Simulation summary

formula & space group & system & method & remark & result & experiment \\
\hline
monoclinic Y$_4$Te$_3$S$_4$ & C2/m & +3.6% shear strain between [100] and [010] & DFT (r2SCAN) & - & mean distance to the nearest neighbour 2.745 Å; shortest distance from S to its first shell of neighbours 2.671 Å; longest distance from S to its first shell of neighbours 2.761 Å & - \\
MoIr & Amm2 & - & WC & - & density of states within about 0.2 eV of the Fermi level 0.756 states/eV per atom & - \\
delafossite cuprous aluminate & R$\bar{3}$m & - & DFT (r2SCAN) & - & volume 9.9 Å³/atom & volume 10.04 Å³/atom (diffraction) \\
tetragonal ScHfCu$_4$ & P4/mmm & - & DFT (r2SCAN) & - & resistivity from phonons at 300 K (in the basal plane) 21.48 μΩ cm; resistivity from phonons at 300 K (along c) 70.62 μΩ cm; electron-phonon coupling constant λ 0.309; electrons' mean free path at 300 K 8.826 nm & - \\
Ba4SrO5 & I4/m & +2.25% shear strain between [110] and [001] & r2SCAN+D4 & - & energy relative to the unstrained cell 1.182 meV/atom; shear stress 0.829 GPa & - \\
orthorhombic Nb$_5$Mo & Cmmm & - & hybrid DFT (HSE06) & - & density of states within about 0.4 eV of the Fermi level 0.949 states/eV per atom & - \\
trigonal Ni$_2$CuIn$_3$ & P$\bar{3}$m1 & - & DFT (LDA) & - & formation energy -0.08 eV/atom & - \\
tetragonal MgScNO & P4/mmm & - & DFT-PBEsol & - & volume 10.4 Å³/atom & - \\
MgTiRhIn & F-43m & - & DFT (LDA) & - & volume 15.8 Å³/atom & - \\
Mg4NbS3O2 & Cm & - & hybrid DFT (HSE06) & - & theoretical band gap 0.00 eV & - \\
tetragonal hafnium germanate (HfGeO$_4$) & P$\bar{4}$2$_1$m & - & PET-OMAD-S (machine-learned potential) & without LO-TO splitting & highest zone-center phonon frequency 799 cm-1 & - \\
rhombohedral In$_6$GaAlAs$_8$ & R3m & - & PET-OMAD-S (machine-learned potential) & - & volume 26.9 Å³/atom & - \\
hexagonal Hf$_2$N$_2$Se & P6$_3$/mmc & - & DFT-PBEsol & - & theoretical smallest direct gap 1.755 eV & - \\
orthorhombic WCoNiSi$_3$ & Pmm2 & - & hybrid DFT (HSE06) & - & density of states within about 0.4 eV of the Fermi level 0.425 states/eV per atom & - \\
rhombohedral NiCuAl$_2$ & R3m & - & DFT (r2SCAN) & - & density of states within about 0.2 eV of the Fermi level 0.333 states/eV per atom; Drude plasma energy (mean over directions) 5.873 eV; Drude plasma energy (in the basal plane) 5.243 eV; Drude plasma energy (along c) 6.965 eV; resistivity times mean free path, ρλ (mean over directions) 11.12 10⁻¹⁶ Ω m²; resistivity times mean free path, ρλ (in the basal plane) 11.24 10⁻¹⁶ Ω m² & - \\
BaTiN2 & I-42d & pressure: 10 GPa & hybrid DFT (HSE06) & - & theoretical band gap 2.77 eV & - \\